## rock-salt NaF [Fm-3m]
r2SCAN+rVV10 results
static dielectric constant: 4.5
experiment: static permittivity = 5.08 (298 K, at 5 kHz)

## RbAuBr3 [C2/m]
r2SCAN+rVV10 results
static dielectric constant: 14.8

## Na2SrGeO4 [Cmc21]
r2SCAN meta-GGA results
static dielectric constant: 12.4

## Sr2YSbO6 [R-3]
r2SCAN meta-GGA results
static dielectric constant: 22.6
experiment: Sr2YSbO6 (tetragonal): static permittivity = 10.9 (at 1 MHz)

## Ba2NdGaO5 (barium neodymium gallium oxide) [P21]
r2SCAN meta-GGA results
static dielectric constant: 22.3

## Pb3Te2I2 [R-3m]
r2SCAN+rVV10 results
static dielectric constant: 54.3

## rocksalt NaCl
r2SCAN+rVV10 results
static dielectric constant: 5.2
experiment: static permittivity = 5.62 (293 K, at 2 MHz)

## Hf3Cl10 (hafnium chloride) [P-1]
DFT (PBEsol) results
static dielectric constant: 5.8

## Li2MgGeO4 [C2/m]
r2SCAN meta-GGA results
static dielectric constant: 21.4

## KLi2BN2 [I4/mmm]
r2SCAN meta-GGA results
static dielectric constant: 11.0

## KTa(BO3)2 [R-3]
HSE06 hybrid DFT results
static dielectric constant: 10.0

## fluoroperovskite CsCaF3
HSE06 hybrid DFT results
static dielectric constant: 8.7

## CuAu-ordered CuInS2
r2SCAN meta-GGA results
static dielectric constant: 12.1
experiment: CuInS2 (I-42d): static permittivity = 10.2 (4.2 K, exciton series in photoluminescence)

## TlSbO2 [C2/c]
r2SCAN+rVV10 results
static dielectric constant: 14.7

## Ca2PdTe (calcium palladium telluride) [R-3m]
r2SCAN+rVV10 results
static dielectric constant: 18.9

## K2MoO3Se [C2/m]
r2SCAN+rVV10 results
static dielectric constant: 6.7

## Sc2Cr3O12 (scandium chromium oxide) [R-3]
r2SCAN meta-GGA results
static dielectric constant: 10.7

## V2O5 (vanadium oxide) [Cc]
r2SCAN meta-GGA results
static dielectric constant: 24.9
experiment: V2O5 (Pmmn): static permittivity = 13.8

## K3Nb3O6(BO3)2 [P31m]
r2SCAN+rVV10 results
static dielectric constant: 25.6

## Cs2W3O9(TeO3) [P63]
r2SCAN meta-GGA results
static dielectric constant: 21.2

## double perovskite Ca3WO6
HSE06 hybrid DFT results
static dielectric constant: 26.4
experiment: static permittivity = 15.3 (polycrystal, microwave dielectric measurement)

## K2SnI6 (potassium tin iodide) [I4/m]
r2SCAN+rVV10 results
static dielectric constant: 9.4

## CsLa2CuSe4 [Cmcm]
r2SCAN meta-GGA results
static dielectric constant: 13.4

## KBeF3 (potassium beryllium fluoride) [Cmc21]
r2SCAN+rVV10 results
static dielectric constant: 4.6